Task: estimate the rev-vdW-DF2 result for intermetallic MgYIr2Ga2 (P-3m1, no. 164).
Answer: density of states N(E) averaged over approximately EF ± 0.2 eV 0.361 states/eV per atom

Task: estimate the HSE12s result for intermetallic Zr5In3 (Cmmm, no. 65) (lattice fixed to that of Ti5In3).
Answer: density of states N(E) averaged over approximately EF ± 0.2 eV 0.536 states/eV per atom

Task: estimate the HSE03 result for intermetallic TiAg3 (P63/mmc, no. 194) ((0001) biaxial strain, ε = -2%).
Answer: density of states N(E) averaged over approximately EF ± 0.2 eV 0.494 states/eV per atom, spin polarization around the Fermi energy 19.15 % and largest on-site spin moment 1.480 Bohr magnetons

Q: What does PBEsol give for intermetallic BaCd2AuZn (I4mm, no. 107)?
A: The density of states N(E) averaged over approximately EF ± 0.2 eV is 0.604 states/eV per atom, the free-carrier plasma energy averaged over all directions is 5.203 eV, the ωp (basal plane) is 5.288 eV, the c-axis unscreened plasma energy is 5.028 eV, the bulk resistivity × MFP, directional mean is 12.31 10⁻¹⁶ Ω m² and the ρ0λ within the basal plane is 11.49 10⁻¹⁶ Ω m².

Q: What does HSE06 give for intermetallic ScAlGa (I4/mmm, no. 139)?
A: The density of states N(E) averaged over approximately EF ± 0.2 eV is 0.373 states/eV per atom.

Task: estimate the PBEsol result for Ta2WZrC4 (tantalum tungsten zirconium carbide) (Cmmm, no. 65).
Answer: density of states N(E) averaged over approximately EF ± 0.2 eV 0.300 states/eV per atom, arithmetic mean of the Voigt and Reuss shear moduli 223.1 GPa, Young's modulus E in the Hill approximation 545.9 GPa, Poisson's ratio (Hill) 0.223, polycrystalline longitudinal elastic wave velocity vl 6.993 km/s and S-wave velocity of the polycrystalline material 4.174 km/s

Task: estimate the r2SCAN result for Ba2Cu2CoO2S2 (I4/mmm, no. 139).
Answer: density of states N(E) averaged over approximately EF ± 0.2 eV 0.235 states/eV per atom, spin polarization around the Fermi energy -76.04 % and largest on-site spin moment 2.318 Bohr magnetons
Experiment gives Ba2Cu2CoO2S2 (I4/mmm) an ordered moment of 4.45 μB (for Co, powder neutron diffraction).

Task: estimate the PBEsol result for Sr3CuAg2As3 (strontium copper silver arsenide) (R32, no. 155) ((10-10) biaxial strain, ε = -1%).
Answer: density of states N(E) averaged over approximately EF ± 0.2 eV 0.195 states/eV per atom, strain-induced change in total energy 1.690 meV/atom and ⟨σ∥⟩ (tension positive) -1.183 GPa

Q: What does HSEsol give for MgNbCo2 (P4/mmm)?
A: The density of states N(E) averaged over approximately EF ± 0.2 eV is 0.368 states/eV per atom, the spin polarization around the Fermi energy is 0.15 %, the arithmetic mean of the Voigt and Reuss shear moduli is 77.21 GPa, the Young's modulus E in the Hill approximation is 185.4 GPa, the elastic stiffness coefficient c11 is 211.3 GPa and the elastic stiffness coefficient c12 is 66.29 GPa.

Q: What does rev-vdW-DF2 give for intermetallic Ir2CdAl (P4/mmm, no. 123)?
A: The density of states N(E) averaged over approximately EF ± 0.2 eV is 0.436 states/eV per atom, the average band velocity magnitude at EF is 5.943 10⁵ m/s, the arithmetic mean of the Voigt and Reuss shear moduli is 73.78 GPa, the Young's modulus E in the Hill approximation is 195.8 GPa, the elastic stiffness coefficient c11 is 287.4 GPa and the elastic stiffness coefficient c12 is 122.3 GPa.

Q: What does PBEsol+D3(BJ) give for intermetallic AgIn (Pmma, no. 51)?
A: The density of states N(E) averaged over approximately EF ± 0.2 eV is 0.281 states/eV per atom and the average band velocity magnitude at EF is 8.962 10⁵ m/s.

Task: estimate the PBEsol result for intermetallic TaIr (P4/mmm, no. 123).
Answer: density of states N(E) averaged over approximately EF ± 0.2 eV 0.723 states/eV per atom, average band velocity magnitude at EF 6.476 10⁵ m/s, arithmetic mean of the Voigt and Reuss shear moduli 121.6 GPa, Young's modulus E in the Hill approximation 321.2 GPa, elastic stiffness coefficient c11 489.7 GPa and elastic stiffness coefficient c12 167.3 GPa